NiTa2Cl12 (space group P-1) was studied in r²SCAN+rVV10, where its longest center-to-vertex distance in the Ta coordination polyhedron equals 2.473 Å.
Pt2Ni3Pb4 (space group P3m1) ((0001) biaxial strain, ε = -1.5%) was studied in r²SCAN, where its cell length a equals 4.260 Å, its unit-cell edge length c equals 10.68 Å, its calculated density equals 13.81 g/cm³, its average nearest-neighbor distance equals 2.640 Å, its minimum first-shell distance around Pb equals 2.469 Å and its longest center-to-vertex distance in the Pb coordination polyhedron equals 2.912 Å.
Within mBEEF, ZrNbSi2Bi2 (space group P4mm) is found to have an average volume per atom of 20.0 Å³/atom.
B2 ZnY (space group Pm-3m) was studied in r²SCAN, where its c44 equals 50.10 GPa, its ν_VRH equals 0.253, its longitudinal sound speed in the polycrystalline material equals 4.554 km/s, its transverse acoustic velocity vT in polycrystalline form equals 2.619 km/s and its θD from the mean sound velocity equals 306.1 K. In experiments on ZnY (Pm-3m), the C44 is 47.3 GPa (single crystal, single-crystal measurement) and the Debye temperature is 306.8 K (single crystal, from elastic constants, single-crystal elastic constants).
Ba2FeTaO6 (barium iron tantalate) (space group P4/mmm) ((001) biaxial strain, ε = +1.6%) was studied in BLYP (remark: not the ground state), where its N(E) within ~0.2 eV of EF equals 0.224 states/eV per atom, its spin polarisation near the Fermi level equals -65.19 %, its largest on-site spin moment equals 3.701 μ_B, its strain-induced change in total energy equals 5.045 meV atom⁻¹ and its average in-plane stress (σxx + σyy)/2 (tensile > 0) equals 3.486 GPa.
Within r²SCAN+rVV10, C2H8MnN2O4Te2 (space group P2_1/c) (at 8 GPa) is found to have an average volume per atom of 10.6 Å³/atom.
Within r²SCAN, W2MoCo3 (space group Pmm2) (at 3 GPa) is found to have an average volume per atom of 12.8 Å³/atom.
Within HSE, Mg3S2Te (space group P-3m1) (-1% strain applied along the [11-20] axis) is found to have a theoretical direct band gap of 1.678 eV, a strain-induced change in total energy of 0.720 meV atom⁻¹ and a uniaxial stress (+ tensile, − compressive) of -1.145 GPa.
Within r²SCAN, Ti2TaAl3 (space group Cmmm) is found to have a reflectivity R(λ = 589 nm) of 50.63 %, an index of refraction n for 589 nm light of 2.893, an extinction coefficient at 589 nm of 2.878, an index of refraction n for 193 nm light of 2.194 and an extinction coefficient at 193 nm of 2.455.
Within HSE, YLuBi2 (space group P4/mmm) is found to have a lowest Γ-point phonon frequency excluding acoustic modes (imaginary reported as negative) of 44.09 1/cm.
Y2LuZn6Al6 (space group Fmmm) was studied in HSE (remark: without LO-TO splitting), where its highest optical phonon frequency at Γ equals 315 1/cm.
Within GGA-PBEsol, Cu2SiS2Se (space group Imm2) (remark: doubtful: the gap is so narrow that the bands may be inverted) is found to have an electron effective mass m* of 0.30 m₀.
Within HSE, Ni5Cu4Ge2Sb (space group P3m1) is found to have a theoretical VBM–CBM gap of 0.00 eV.
NaHSe (sodium hydrogen selenide) (space group P2_1/m) was studied in LDA, where its incompressibility equals 25 GPa.
HfMnAg (space group I4mm) was studied in PBEsol+SOC, where its net magnetic moment μ equals 0.89 μ_B/atom.
LaGe (lanthanum monogermanide) (space group P6_3/mmc) (wurtzite starting geometry) was studied in PET-MAD-S 1.6 (machine-learned potential), where its average volume per atom equals 37.3 Å³/atom. In the lab, LaGe (Cmcm) shows a volume of 26.46 Å³/atom (diffraction).
Hf5C4O (space group R-3m) was studied in HSE, where its theoretical VBM–CBM gap equals 0.00 eV.
Within LC-ωPBE, Cu2SiSe3 (space group Cc) ((100) biaxial strain, ε = +4.5%) is found to have a theoretical VBM–CBM gap of 5.65 eV.
Fe5Pt4Pd (space group Pmmm) was studied in GGA-PBEsol, where its net magnetic moment μ equals 1.62 μ_B/atom.
Within PET-OMat-S (machine-learned potential), Cu2BiBSe4 (space group Ama2) is found to have an E_f of -0.07 eV/atom.
Within PBEsol+DMFT, TiPd6Ge6 (space group P6/mmm) is found to have a theoretical VBM–CBM gap of 0.00 eV.
NiPt3O8 (space group P-3m1) was studied in PBEsol+DMFT, where its max. long-lived d moment (PM state) equals 0.220 μ_B and its maximum equal-time d-shell moment equals 1.240 μ_B.
Within rev-vdW-DF2, TaS2 (space group Fmm2) (on the lattice of CrS2) is found to have an average nearest-neighbor distance of 2.417 Å and an average distance from the Ta site to its 6 nearest neighbors of 2.419 Å.
Ge2Bi2Te5 (space group P1) (P1 order with 61% unlike pairs) was studied in r²SCAN, where its electron effective mass m* equals 0.13 m₀.
Within HSE, RuAg2O2F4 (space group C2/m) ((010) biaxial strain, ε = -2%) is found to have a theoretical direct band gap of 2.124 eV.
Within r²SCANh, CuNCO (space group Cm) (+1.2% strain applied along the [010] axis) is found to have a theoretical direct band gap of 3.772 eV.
Mg5PdIn2 (space group I4/mmm) ((001) biaxial strain, ε = -0.5%) was studied in r²SCAN, where its strain-induced change in total energy equals 0.264 meV atom⁻¹ and its average in-plane stress (σxx + σyy)/2 (tensile > 0) equals -0.391 GPa.
Ca2Al2O5 (space group Ima2) was studied in HSE06+BSE, where its index of refraction n at a wavelength of 589 nm accounting for electron-hole attraction equals 1.884.
Within MACE-MPA-0 (machine-learned potential), B5AlN4P2 (space group R3) is found to have an average volume per atom of 9.4 Å³/atom.
Within GGA-PBEsol, HfTiPt3Ni3 (space group Fmmm) (at 6 GPa) is found to have an average volume per atom of 13.3 Å³/atom.
CaZn (space group Pm-3m) was studied in HSE, where its N(E) within ~0.2 eV of EF equals 0.475 states/eV per atom and its ⟨vF⟩ equals 9.622 10⁵ m/s.
Ca8Ni3Pt (space group Pm) was studied in WC, where its theoretical VBM–CBM gap equals 0.00 eV.